Computed values

## epsilon-VPO5 (Cc)
HSE06 hybrid DFT results
calculated widest gap near the Fermi level: 3.240 eV
calculated gap between filled and empty levels: 3.240 eV

## ZnAg₂GeTe₄ (I4̄, tetragonal), Ga-for-Ge substitution (GaGe), 1 in 4
r²SCAN+rVV10 results
calculated widest gap near the Fermi level: 0.442 eV
calculated gap between filled and empty levels: 0.000 eV

## SnC2N2S2 (P-1)
r²SCAN+rVV10 results
calculated widest gap near the Fermi level: 2.612 eV
calculated gap between filled and empty levels: 2.612 eV
observed: optical gap 3.37 eV (powder, diffuse reflectance)

## α-PbO2-type germanium(IV) oxide, Se-for-O substitution (SeO), 1 in 16
HSE06 hybrid DFT results
calculated widest gap near the Fermi level: 1.825 eV
calculated gap between filled and empty levels: 1.825 eV
observed: undoped GeO2 (rutile, P42/mnm): band gap 4.68 eV